compound, space group, case, method, remark, result, experiment
"layered hexagonal (held flat) AlN with In on 25% of the cation sites, with the dopants filling whole columns along c", -, "stress-free, Al36In12N48 cell", r²SCAN+rVV10, not checked against measurements, a-axis lattice constant 3.388 angstrom; cell length c 4.427 angstrom, -
NaCl-type AlN with 4.17% Mg and 2.08% V substitution on the cation sublattice, -, "stress-free, Al45Mg2VN48 SQS supercell, one configuration", r2SCAN meta-GGA, not checked against measurements, a-axis lattice constant 4.053 angstrom, -
rutile-phase TiO2 containing 2 Al in place of Ti and 1 vacant O site per 16 formula units, -, "lowest-energy arrangement considered, (101) film with in-plane lattice parameters fixed to those of MoO2, SG P1, axes as in ideal rutile", DFT-LDA, not checked against measurements; the rutile cell can't hold a distortion that may lower it; for one orientation of the dopants, a-axis lattice constant 4.583 angstrom; b-axis lattice constant 4.814 angstrom; unit-cell dimension c 2.881 angstrom; V/f.u. 31.72 Å3; greatest deviation of any interaxial angle from 90° 3.2 deg, -
tantalum nitride, "P-6m2, no. 187", WC prototype, r2SCAN meta-GGA, -, cell parameter a 2.936 angstrom; cell length c 2.885 angstrom, -
Hf-substituted wurtzite AlN (cation-site fraction 6.25%) with compensating cation vacancies (cation-site fraction 2.08%), -, "(0001) epitaxial film, -1% biaxial strain, alloy modeled by one Al44Hf3N48 SQS", DFT-LDA, not checked against measurements, a-axis lattice constant 3.091 angstrom; cell length c 4.997 angstrom, -
GaLi2, "Cmcm, no. 63", axis convention c < a < b, r2SCAN meta-GGA, -, cell parameter a 4.505 angstrom; b lattice parameter 9.429 angstrom; cell length c 4.314 angstrom, "a = 4.562, b = 9.542, c = 4.364 Å (diffraction, on the paper's own axes)"
NaCl-type AlN with 4.17% Mg and 4.17% Ti substitution on the cation sublattice, -, "stress-free, Al44Mg2Ti2N48 SQS supercell, one configuration", r2SCAN meta-GGA, not checked against measurements, a-axis lattice constant 4.061 angstrom, -
w-Al0.83Sc0.17N:Gd with Gd at 2.08% of cation sites, -, "stress-free, Al39Sc8GdN48 SQS supercell, one configuration", DFT (PBEsol), not checked against measurements, a-axis lattice constant 3.199 angstrom; cell length c 5.025 angstrom, -
polar orthorhombic ZrO2 (space group Pca2₁), -, -2% biaxial strain in the (101) plane of the film, DFT-LDA, not checked against measurements, a-axis lattice constant 5.215 angstrom; b lattice parameter 4.916 angstrom; cell length c 5.022 angstrom, -
zinc blende AlN with Sc on 33.3% of the cation sites, -, "stress-free, one quasi-random Al32Sc16N48 cell", r²SCAN+rVV10, -, a-axis lattice constant 4.531 angstrom, -
"layered hexagonal phase of AlN with germanium on 18.8% of the cation sites and a compensating cation-vacancy concentration of 6.25% of those sites, constrained to stay flat", -, "stress-free, Al36Ge9N48 SQS supercell, one configuration", DFT (PBEsol), not checked against measurements, a-axis lattice constant 3.294 angstrom; cell length c 4.230 angstrom, -
w-Al0.75Sc0.25N:Ga with Ga at 50% of cation sites, -, "stress-free, Ga24Sc12Al12N48 SQS supercell, one configuration", r²SCAN+rVV10, -, a-axis lattice constant 3.248 angstrom; cell length c 5.139 angstrom, -
rutile-phase TiO2 containing 2 Al in place of Ti and 1 vacant O site per 8 formula units, -, "lowest-energy configuration found, (100) film under -2% biaxial strain, space group P1, ideal rutile axes", DFT-LDA, not checked against measurements, a-axis lattice constant 4.614 angstrom; b-axis lattice constant 4.414 angstrom; unit-cell dimension c 2.869 angstrom; V/f.u. 29.20 Å3; greatest deviation of any interaxial angle from 90° 1.6 deg, -
"(Li, P)-codoped w-GaN with Li on 8.33% and P on 8.33% of cation sites", -, "stress-free, Ga40Li4P4N48 SQS supercell, one configuration", HSE06 hybrid DFT, not checked against measurements, a-axis lattice constant 3.166 angstrom; cell length c 5.159 angstrom, -
"(Li, Si)-codoped w-AlN with Li on 8.33% and Si on 16.7% of cation sites", -, "stress-free, Al36Si8Li4N48 SQS supercell, one configuration", r2SCAN meta-GGA, not checked against measurements, a-axis lattice constant 3.087 angstrom; cell length c 4.955 angstrom, -
"Ti-site co-substituted BaTiO3 perovskite (1 Ga + 1 Nb, 8-f.u. cell)", -, "most favorable arrangement found, cell and ions relaxed, space group Cm (No. 8), referred to pseudo-cubic axes a ≤ b ≤ c", r²SCAN+rVV10, not checked against measurements, "a-axis lattice constant 4.001 angstrom; b-axis lattice constant 4.001 angstrom; unit-cell dimension c 4.028 angstrom; V/f.u. 64.47 Å3; ⟨B–X–B⟩ angle (B = octahedral cation, X = bridging anion) 174.5 deg; greatest deviation of any interaxial angle from 90° 0.1 deg", -
SrHfO3 (perovskite), -, "coherently strained (001) film, biaxial ε∥ = -3%, I4/mcm symmetry, referred to pseudocubic axes with b ≥ a", DFT-LDA, not checked against measurements; its symmetry isn't settled, "a-axis lattice constant 3.916 angstrom; b-axis lattice constant 3.916 angstrom; unit-cell dimension c 4.158 angstrom; V/f.u. 63.75 Å3; ⟨B–X–B⟩ angle (B = octahedral cation, X = bridging anion) 159.7 deg", -
"(Mg, Zr)-codoped w-GaN with Mg on 16.7% and Zr on 16.7% of cation sites", -, "stress-free, Ga32Mg8Zr8N48 SQS supercell, one configuration", DFT-LDA, not checked against measurements, a-axis lattice constant 3.260 angstrom; cell length c 5.166 angstrom, -
polar orthorhombic (Pca21) ZrO2 with Zn on 9.38% of the cation sites and compensating vacancies on 4.69% of the O sites, -, "stress-free, one quasi-random Zr29Zn3O61 cell", r²SCAN+rVV10, not checked against measurements, a-axis lattice constant 5.243 angstrom; b lattice parameter 5.049 angstrom; cell length c 5.109 angstrom, -
w-AlN with 8.33% P on the anion sublattice, -, "Al48P4N44 periodic cell, no epitaxial constraint, relaxed lattice", DFT-LDA, not checked against measurements, a-axis lattice constant 3.149 angstrom; cell length c 5.037 angstrom, -
"Zr-doped Sr4Ti3O10 (Ruddlesden-Popper phase, 1 Ti replaced per 2 formula units)", -, "fully relaxed, space group C2/m, axes of the ideal Ruddlesden-Popper cell with a ≤ b", DFT-LDA, not checked against measurements, "a-axis lattice constant 3.870 angstrom; b-axis lattice constant 3.870 angstrom; unit-cell dimension c 28.090 angstrom; V/f.u. 210.31 Å3; ⟨B–X–B⟩ angle (B = octahedral cation, X = bridging anion) 172.1 deg", -
polar orthorhombic (Pca21) Hf0.5Zr0.5O2 with La on 3.12% of the cation sites and F on 1.56% of the anion sites, -, "stress-free, Zr16Hf15LaO63F SQS supercell, one configuration", HSE06 hybrid DFT, not checked against measurements, a-axis lattice constant 5.275 angstrom; b lattice parameter 5.068 angstrom; cell length c 5.097 angstrom, -
"indium-doped Al0.83Sc0.17N, hexagonal BN-like polymorph with planarity enforced, 16.7% cation-site doping", -, "stress-free, Al32Sc8In8N48 SQS supercell, one configuration", DFT (PBEsol), not checked against measurements, a-axis lattice constant 3.436 angstrom; cell length c 4.374 angstrom, -
MAX-phase CGaTi2, -, -, r2SCAN meta-GGA, -, cell parameter a 3.068 angstrom; cell length c 13.355 angstrom, "a = 3.07, c = 13.52 Å (MAX phase)"
zincblende ZnO with 4.17% Ca cation substitution, -, "stress-free, Zn46Ca2O48 SQS supercell, one configuration", DFT-LDA, not checked against measurements, a-axis lattice constant 4.513 angstrom, -
wurtzite GaN, -, (0001) film at +1% biaxial strain, r²SCAN+rVV10, not checked against measurements, a-axis lattice constant 3.209 angstrom; cell length c 5.149 angstrom, -
"boron-doped bulk AlN in the graphite-like hexagonal phase (sheets held planar, 16.7% doping on a cation basis, dopants filling neighboring sheets one by one)", -, "Al40B8N48 periodic cell, no epitaxial constraint, relaxed lattice", r2SCAN meta-GGA, not checked against measurements, a-axis lattice constant 3.182 angstrom; cell length c 4.496 angstrom, -
"TiO2 (anatase, 8 f.u.) with Ti partially replaced by 1 Mg and 1 W", -, "minimum-energy configuration among those examined, no residual stress, sp. gr. P-42m, anatase parent-cell axes (a ≤ b)", DFT (PBEsol), not checked against measurements, a-axis lattice constant 3.779 angstrom; b-axis lattice constant 3.779 angstrom; unit-cell dimension c 9.691 angstrom; V/f.u. 34.60 Å3, -
rock salt Al0.75Sc0.25N with Zn on 6.25% of the cation sites and compensating vacancies on 2.08% of the N sites, -, "stress-free, one quasi-random Al33Sc12Zn3N47 cell", r2SCAN meta-GGA, not checked against measurements, a-axis lattice constant 4.195 angstrom, -
"(Hf, C)-codoped rock-salt AlN with 8.33% of the cations replaced by Hf and 8.33% of the anions by C", -, "stress-free, Al44Hf4C4N44 SQS supercell, one configuration", r²SCAN+rVV10, not checked against measurements, a-axis lattice constant 4.114 angstrom, -
"indium-doped AlN, hexagonal BN-like polymorph with planarity enforced, 16.7% cation-site doping", -, "on a wurtzite-phase (0001) template at +1% epitaxial strain, single quasirandom Al40In8N48 supercell", DFT (PBEsol), not checked against measurements, a-axis lattice constant 3.211 angstrom; cell length c 4.588 angstrom, -
w-Al0.67Sc0.33N:Lu with Lu at 12.5% of cation sites, -, "stress-free, Al26Sc16Lu6N48 SQS supercell, one configuration", DFT (PBEsol), not checked against measurements, a-axis lattice constant 3.366 angstrom; cell length c 4.925 angstrom, -